Computed values

At the SCAN level, orthorhombic SiS2 shows an a of 5.689 angstrom, a b of 9.752 angstrom and a lattice parameter c of 5.537 angstrom. Measurements on it find a = 5.564 Å (structure determination, on the paper's own axes). At the LDA level, ilmenite NaBiO3 [R-3] shows an a of 5.541 angstrom and a lattice parameter c of 15.519 angstrom. Experimentally, it has a = 5.56, c = 16.02 Å (diffraction). At the HSE level, RbPb2Br5 [I4/mcm] shows a theoretical energy gap of 3.88 eV. Experimentally, it has an optical gap of 3.51 eV (tetragonal layered, powder, optical absorption spectroscopy). At the BLYP level, Th3N4 [R-3m] shows a theoretical minimum direct band gap of 2.07 eV. According to GGA-PBE, 2H-WSe2 [P6_3/mmc] has a highest zone-center phonon frequency with LO-TO splitting of 299 cm^-1. According to r²SCAN, In4Se3 [Pnnm] has an atomisation energy per atom of 3.02 eV per atom. At the HSE level, Li3NiCoMnO6 [C2] (remark: the highest polar mode's) shows a ν_TO(Γ) of 632 cm^-1. According to r2SCAN+rVV10, corrected for spin-orbit coupling, RbPb2Cl5 [P2_1/c] has a heat of formation of -1.62 eV per atom. According to r²SCAN, KSb5S8 [Pc] has an atomisation energy per atom of 3.14 eV per atom. According to B3LYP, rock-salt RbBr [Fm-3m] (remark: without LO-TO splitting) has a highest Γ-point phonon frequency of 75 cm^-1. As measured, RbBr (Fm-3m) has a highest zone-centre phonon of 88 cm⁻¹ (film, far-infrared transmission). At the r2SCAN+rVV10 level, MgAl2O4 spinel [Fd-3m] (remark: the highest polar mode's) shows a ν_TO(Γ) of 681 cm^-1. At the vdW-DF2 level, Nb5Si3 [I4/mcm] shows a V/N of 17.1 Å³/atom. When it is measured, the volume is 16.03 Å³/atom (diffraction). According to r2SCANh, demicheleite-(I) (BiSI) [Pnma] has an a of 8.771 angstrom, a b of 4.190 angstrom and a lattice parameter c of 10.655 angstrom. As measured, it has a = 8.46, b = 4.14, c = 10.15 Å (diffraction, on the paper's own axes). At the SCAN level, Ba2In2Se5 [Pbca] shows an a of 12.349 angstrom, a b of 13.762 angstrom and a lattice parameter c of 13.307 angstrom. In the lab, Ba2In2Se5 (Pbca) shows a = 12.225, b = 13.657, c = 13.182 Å (diffraction, on the paper's own axes). At the optB86b-vdW level, rock-salt BaS [Fm-3m] shows a single-crystal elastic constant C33 of 106 GPa, a single-crystal elastic constant C44 of 17.6 GPa and a single-crystal elastic constant C66 of 17.6 GPa. At the MS2 level, o-Fe7C3 [Pnma] shows a V/N of 8.9 Å³/atom. Experiment gives it a volume of 9.31 Å³/atom (diffraction).